Calculated properties

Crystal & Space group & Case & lab value & Theory & Remark & Result \\
\hline
BaTi5GaN2 & P-1 & - & - & DFT (r2SCAN) & - & formation energy -1.01 eV per atom \\
tetragonal SrFe4Si2P2 & I4/mmm, No. 139 & - & - & DFT (r2SCAN) & - & volume 13.7 Å³ per atom \\
triclinic Mg4In2O6(O2) & P-1, No. 2 & - & - & DFT (r2SCAN) & - & calculated band gap 2.56 eV \\
monoclinic Li2FeO3 & C2/m, No. 12 & - & - & r²SCANh & - & calculated least direct gap 2.19 eV; density 3.85 g/cm³; energy above competing phases -2 meV/atom \\
triclinic Tm3Y13O24 & P1, No. 1 & - & - & DFT (r2SCAN) & 4f moments left out & magnetic moment 0.00 μB per atom \\
monoclinic germania & C2/m, No. 12 & - & GeO2 (rutile, P42/mnm): band gap 4.68 eV (10 K, optical absorption) & DFT (r2SCAN) & - & calculated band gap 3.98 eV \\
CrVF7 & C2 & - & - & r²SCAN+U+rVV10 & - & formation energy -3.00 eV per atom \\
tetragonal lithium aluminum selenide(102) & I-42d, No. 122 & - & - & DFT (r2SCAN) & - & surface energy 0.59 J/m² \\
Ba3NbO6 & P1 & - & - & DFT (r2SCAN) & - & volume 17.5 Å³ per atom \\
trigonal Au2InSn2Si3 & P-3m1, No. 164 & - & - & DFT (r2SCAN) & - & density 7.50 g/cm³; energy above competing phases 72 meV/atom; cohesive energy 3.76 eV/atom; states at Fermi level 0.21 per eV per atom \\
hexagonal silver trifluoride(11-22) & P6122, No. 178 & - & - & DFT (r2SCAN) & - & surface energy 0.31 J/m² \\
monoclinic CaNiScO4 & P21, No. 4 & - & - & r²SCAN+U & - & volume 10.9 Å³ per atom \\
tetragonal Ni5SiB2 & I4/mcm, No. 140 & - & - & DFT (r2SCAN) & - & bulk modulus 230 GPa \\
tetragonal CuCdO2 & I4/mcm, No. 140 & - & - & r²SCAN+U & - & magnetic moment 0.00 μB per atom \\
triclinic BaPt2O5 & P-1, No. 2 & - & - & DFT (r2SCAN) & - & calculated least direct gap 1.65 eV \\
orthorhombic Ir2OsO6 & Pbcn, No. 60 & - & - & DFT (r2SCAN) & - & calculated band gap 0.00 eV \\
indium vanadate-I & - & - & - & DFT (r2SCAN) & - & calculated least direct gap 3.46 eV \\
hexagonal FrK2As(10-13) & P63cm, No. 185 & - & - & DFT (r2SCAN) & perhaps lowered by a distortion & surface energy 0.23 J/m² \\
monoclinic Sr6(O2)7 & C2/m, No. 12 & - & - & DFT (r2SCAN) & - & density 4.31 g/cm³; energy above competing phases 13 meV/atom; cohesive energy 4.40 eV/atom \\
monoclinic Fe3Ni3P2 & C2, No. 5 & - & - & DFT (r2SCAN) & - & bulk modulus 183 GPa \\
cubic Fe5CoGe2 & Pn-3m, No. 224 & - & - & DFT (r2SCAN) & - & bulk modulus 164 GPa \\
orthorhombic CoThCl6 & Pnna, No. 52 & - & - & HSE06+D3 & - & magnetic moment 0.00 μB per atom \\
trigonal chromium(III) telluride & P-31c, No. 163 & - & density 7 g/cm³ & DFT (r2SCAN) & - & density 6.28 g/cm³; energy above competing phases -8 meV/atom; cohesive energy 3.22 eV/atom; states at Fermi level 0.23 per eV per atom \\
Sr3V2O8 & R-3m & - & - & G0W0 with the Bethe-Salpeter equation (from r²SCAN) & - & energy of the lowest direct exciton by G0W0 and the Bethe-Salpeter equation 4.23 eV; calculated binding energy of the exciton that the optical gap counts 2.10 eV \\
orthorhombic ZrVTe4 & Pnma, No. 62 & - & - & r²SCAN+rVV10 & - & magnetic moment 0.35 μB per atom \\
Mg2IrO4 & C2221 & no spin & - & DFT (r2SCAN) & - & density 6.69 g/cm³; cohesive energy 5.17 eV/atom \\
monoclinic InMoO6 & C2/m, No. 12 & - & - & r²SCAN+rVV10 & the magnetic order is undecided & largest atomic moment 0.57 μB; magnetisation 0.05 T; lead of parallel spins over the best other order -7 meV per magnetic atom \\
monoclinic Ni2ScO3 & P21/m, No. 11 & - & - & r²SCAN+U & - & bulk modulus 159 GPa \\
hexagonal YSc2Be3Al3Si3C9 & P63, No. 173 & - & - & DFT (r2SCAN) & - & formation energy -0.39 eV per atom \\
orthorhombic Ti3SiO(130) & Cmcm, No. 63 & - & - & DFT (r2SCAN) & - & work function 3.89 eV \\
orthorhombic FeNi2Sn3 & Cmmm, No. 65 & - & - & DFT (r2SCAN) & - & lead of parallel spins over the best other order -104 meV per magnetic atom \\
tetragonal silicon dioxide & I-42d, No. 122 & - & SiO2 (low quartz (α-quartz), P3121): formation enthalpy -910.9 kJ/mol (298 K) & r²SCAN+rVV10 & - & formation energy -3.04 eV per atom \\